Calculated properties

Ag₂Ga₂S₃Te (C2, No. 5) (+1.5% (010) biaxial strain) was studied in OFR2, where its volume per atom equals 23.2 A^3/atom.
Within r2SCAN, TaWGe₂Si₂ (Cmmm, No. 65) is found to have a volume per atom of 14.7 A^3/atom.
Within PBEsol, D0c Pt₃Al is found to have a volume per atom of 14.5 A^3/atom.
CdLaAuGa (F-43m) was studied in LDA, where its volume per atom equals 21.3 A^3/atom.
HfTi₂Te₆ (P3̄1m, No. 162) (-3% (0001) biaxial strain) was studied in HSE06+D3(BJ), where its volume per atom equals 24.7 A^3/atom.
Cu₂HgGeS₂Te₂ (C2, No. 5) (+2% (010) biaxial strain) was studied in LDA, where its volume per atom equals 23.0 A^3/atom.
In the lab, Zn2SiO4 (R-3) shows a volume of 12.52 Å³/atom (diffraction). zinc silicate (Zn₂SiO₄) (Imma, No. 74) was studied in r2SCAN, where its volume per atom equals 9.7 A^3/atom.
Within r²SCAN+rVV10, Mg₂ZnN₂ (C2/m, No. 12) is found to have a volume per atom of 13.1 A^3/atom.
Nb2Ta2CN2 (Imm2) was studied in LDA, where its volume per atom equals 11.8 A^3/atom.
In experiments on SrZn5 (Pnma), the volume is 19.59 Å³/atom (diffraction). SrZn₅ (F4̄3m, No. 216) was studied in r²SCAN+SOC, where its volume per atom equals 18.6 A^3/atom.
MgPb₂Se₃ (P3̄m1, No. 164) was studied in r2SCAN, where its volume per atom equals 26.4 A^3/atom.
MgDy2Co2 (Immm) (at 1.5 GPa) was studied in PBEsol, where its volume per atom equals 18.2 A^3/atom.
LaInF₆ (Fm3̄m, No. 225) was studied in BEEF-vdW, where its volume per atom equals 22.2 A^3/atom.
La₄SiSeS₂ (P2/m, No. 10) was studied in PBEsol, where its volume per atom equals 26.4 A^3/atom.
Within rev-vdW-DF2, Hf2TiSe3Te3 (P3m1) is found to have a volume per atom of 27.0 A^3/atom.
Within PBEsol, Al₅P₄Sb (Cm, No. 8) is found to have a volume per atom of 21.9 A^3/atom.
Within PET-OMat-S (machine-learned potential), Mn3BiI3 (Pm) (remark: not the ground state) is found to have a volume per atom of 39.1 A^3/atom.
Within HSE06, Sc₂InGaN₄ (P4mm, No. 99) is found to have a volume per atom of 11.3 A^3/atom.
Pd₅Zn (C2/m, No. 12) was studied in vdW-DF2, where its volume per atom equals 16.7 A^3/atom.
Within LDA, Ba₂TaO₄ (I4/mmm, No. 139) (pressure: 2 GPa) is found to have a volume per atom of 15.1 A^3/atom.
Within BEEF-vdW, LuZrCu2Ga2 (P-6m2) is found to have a volume per atom of 17.8 A^3/atom.
Within r2SCAN, Ti2HfN3 (Immm) is found to have a volume per atom of 10.3 A^3/atom.
Within PET-MAD-S 1.6 (machine-learned potential), BeZnSe₂ (I4̄2d, No. 122) is found to have a volume per atom of 19.7 A^3/atom.
Bi₃AlS₆ (R3m, No. 160) was studied in r²SCAN+D3(BJ), where its volume per atom equals 24.0 A^3/atom.
CsK₃AuCl₃ (Pm3̄m, No. 221) was studied in HSE06, where its volume per atom equals 37.6 A^3/atom.
Within PBEsol, GaAl2P2N (Imm2) is found to have a volume per atom of 16.7 A^3/atom.
Within HSE06, Sc₃Zn₂Ge (P3̄m1, No. 164) is found to have a volume per atom of 18.6 A^3/atom.
Within PET-OMat-S (machine-learned potential), HfWSi (Fmmm, No. 69) is found to have a volume per atom of 16.2 A^3/atom.
In experiments on unstrained TiCu (P4/nmm), the volume is 14.22 Å³/atom (diffraction). B11 TiCu (+2.4% (100) biaxial strain) was studied in optB88-vdW, where its volume per atom equals 14.6 A^3/atom.
HgCd₄STe₄ (R3m, No. 160) (-0.8% (0001) biaxial strain) was studied in PBEsol, where its volume per atom equals 31.9 A^3/atom.
CsMgAgS₂ (Cmme, No. 67) was studied in AM05, where its volume per atom equals 27.3 A^3/atom.
Within PET-OMat-S (machine-learned potential), V2MoRu (Fm-3m) is found to have a volume per atom of 14.0 A^3/atom.